Calculations on orthorhombic V₂Sc₃F₁₅ in Pmm2 with r2SCAN+U yield a magnetic moment per atom of 0.00 μB/atom.

Calculations on tetragonal OsV₂B₂ in P4/mbm with GGA-PBE yield a magnetic moment per atom of 0.00 μB/atom.

With r²SCAN, we obtain for cubic Hg₃Te₂Br₂ in I2₁3 a magnetic moment per atom of 0.00 μB/atom.

Calculations on cubic Ga₃Er in Pm3̄m with GGA-PBE (remark: 4f moments left out) yield a magnetic moment per atom of 0.00 μB/atom.

With GGA-PBE, we obtain for K2LiScBi2 in Ibam a magnetic moment per atom of 0.00 μB/atom.

Calculations on tetragonal yttrium arsenate (YAsO₄) in P4/nbm with r²SCAN yield a magnetic moment per atom of 0.00 μB/atom.

Calculations on spinel Sc₂MnSe₄ with r2SCAN+rVV10 yield a magnetic moment per atom of 0.00 μB/atom. Measurements on it find a saturation moment per atom of 0.6786 μB (single crystal, in a saturating field, 0.5 K, pulsed-field magnetization to 23 T).

Calculations on Sr2NiIrO6 in P21/c with r²SCAN yield a magnetic moment per atom of 0.50 μB/atom.

Calculations on tetragonal Mo₂FeCdO₈ in I4̄ with r2SCAN+U yield a magnetic moment per atom of 0.00 μB/atom.

With r²SCAN, we obtain for triclinic Al₃BO₆ in P1̄ a magnetic moment per atom of 0.00 μB/atom.

With r2SCAN+U, we obtain for trigonal CrTmTeO₆ in P3̄1c (remark: 4f moments left out) a magnetic moment per atom of 0.00 μB/atom.

With r²SCAN, we obtain for cubic AgTlRb₂Br₆ in Fm3̄m a magnetic moment per atom of 0.00 μB/atom.

Calculations on hexagonal NiZr₂P₂ in P6₃/mmc with r²SCAN yield a magnetic moment per atom of 0.00 μB/atom.

With r²SCAN, we obtain for beta-thorium diarsenide a magnetic moment per atom of 0.00 μB/atom.

Calculations on ilmenite-type zinc metatitanate in R3̄ with r2SCAN+rVV10 yield a magnetic moment per atom of 0.00 μB/atom.

Calculations on triclinic Cr₇Fe₃O₁₆ in P1 with r2SCAN+U yield a magnetic moment per atom of 0.54 μB/atom.

With r2SCAN+D4, we obtain for triclinic Al₂Hg₃Br₈ in P1̄ a magnetic moment per atom of 0.00 μB/atom.

With r²SCAN, we obtain for tetragonal Zn₄KP₃ in P4/mmm a magnetic moment per atom of 0.00 μB/atom.

With GGA-PBE, we obtain for UIrSi in Pnma a magnetic moment per atom of 0.00 μB/atom.

Calculations on ThScSi in I4/mmm with r²SCAN yield a magnetic moment per atom of 0.22 μB/atom.

Calculations on Cs2TaTe3 in Imm2 with GGA-PBE yield a magnetic moment per atom of 0.00 μB/atom.

With r²SCAN, we obtain for LiVAs in P4/nmm a magnetic moment per atom of 0.00 μB/atom.

Calculations on tetragonal V₃Rb₂Fr₂F₁₀ in I4/mmm with r2SCAN+U yield a magnetic moment per atom of 0.00 μB/atom.

Calculations on orthorhombic PtK₂Te₂ in Immm with r2SCAN+rVV10 yield a magnetic moment per atom of 0.00 μB/atom.